Computed values

compound; symmetry; functional; volume [Å³/atom]; measured
HfLi2Zn3; P4/mmm; DFT-r2SCAN; 15.4; -
InRh; R-3m; MS1; 16.3; InRh (Pm-3m): volume = 16.32 Å³/atom (diffraction)